Computed values

formula, space group, case, experiment, functional, remark, result
Al₂CS, P3m1, -0.8% (112̄0) biaxial strain, -, MACE-MPA-0 (machine-learned potential), -, cell volume per atom 15.5 Å³/atom
Ta2NbCN2, P-6m2, -, -, PBEsol, -, formation energy from the elements -1.03 eV per atom
Cd₅ZnS₃Se₃, P3m1, +1% (0001) biaxial strain, -, Stillinger-Weber (force field), -, cell volume per atom 25.5 Å³/atom
Ti₅Ga₄, P6₃/mcm, -0.8% (0001) biaxial strain, unstrained Ti5Ga4 (P63/mcm): volume = 16.21 Å³/atom (diffraction), PBEsol, -, cell volume per atom 15.4 Å³/atom
Ti₂RhAl, P4/mmm, -, -, MACE-MPA-0 (machine-learned potential), doubtful: it relaxed to a cell whose proportions differ from the given one's by over 8%, Voigt–Reuss–Hill shear modulus 34.71 GPa; Young's modulus (Voigt–Reuss–Hill average) 96.57 GPa; C11 159.5 GPa; C12 141.4 GPa; C13 135.6 GPa; C33 187.5 GPa
In2Al2S3Se, Pm, -1.5% biaxial strain in the (010) plane, -, PBEsol, -, conduction-band effective mass 0.38 m_0
HfCrN₂, P4/mmm, -, -, SevenNet-l3i5 (machine-learned potential), without LO-TO splitting, highest optical phonon frequency at Γ 474 cm^-1
stumpflite (PtSb), -, -1% (112̄0) biaxial strain, -, PBE, -, density of states N(E) averaged over approximately EF ± 0.2 eV 0.460 states/eV per atom; strain energy per atom 2.305 meV atom⁻¹; half-trace of the in-plane stress tensor (compression negative) -1.811 GPa
WMo₂VS₈, Imm2, -, -, LDA, -, cell volume per atom 16.6 Å³/atom
PdNiAg2, Pmmm, +1.6% biaxial strain in the (010) plane, -, RPBE, -, net magnetization 0.12 μB per atom
InSb₃SeTe₅, Pm, -, -, mBJ, doubtful: so small a gap may close between the k-points, theoretical band gap 0.08 eV
Ga₃AlN₄, P4̄3m, uniaxial strain ε = +0.5% along [111], -, PBEsol, without LO-TO splitting, highest optical phonon frequency at Γ 691 cm^-1
Pb₂SnHfO₆, R3m, -, -, PBE, -, cell volume per atom 14.5 Å³/atom
O1-NiO₂, -, "under biaxial strain of +1.5% in the (0001) plane, other dimensions fixed", -, LDA, -, lowest zone-center optical phonon frequency (negative if imaginary) 495.8 cm^-1
Sb2SeTe2, -, "sheet, +0.5% biaxial strain in its plane", -, PBE, -, mean NN distance 3.013 Å; thickness between the outermost atoms 7.061 Å; minimum first-shell coordination distance d_min of Sb 3.006 Å; longest Sb–X distance (X = first-shell neighbor) 3.041 Å
CrAsS₄, -, "nanosheet, ε_biax = +1.5% in plane", -, LDA+U, not the ground state, net magnetization 0.50 μB per atom
zinc-blende GaP, -, -, "band gap = 2.34 eV (zinc blende, 10 K)", GW (G₀W₀@PBE), -, theoretical band gap 2.18 eV
HfZrWSe₆, P3m1, -, -, revPBE, doubtful: it includes the strain energy of another functional's geometry, formation energy from the elements -0.86 eV per atom
MgZnO₂, P3m1, -2% (101̄0) biaxial strain, -, rigid-ion Morse (force field), -, cell volume per atom 11.7 Å³/atom
cubic BaZrO₃, Pm3̄m, -1% (111) biaxial strain, "unstrained BaZrO3 (cubic perovskite, Pm-3m): smallest direct gap = 4.86 eV (UV-visible transmittance)", HSE06@PBE, -, theoretical minimum direct energy gap 5.189 eV
CaPbTi₂O₆, Pmm2, -, -, PBEsol, doubtful, conduction-band effective mass 0.96 m_0
InAlN₂, P4/mmm, -, -, PW91, -, formation energy from the elements -0.19 eV per atom
WS₃, P6/mmm, -, -, PBEsol, -, formation energy from the elements -0.08 eV per atom
TaTe₂, -, "nanosheet, ε_biax = +4.5% in plane", -, CHGNet 0.3.0 (machine-learned potential), without LO-TO splitting, highest optical phonon frequency at Γ 182 cm^-1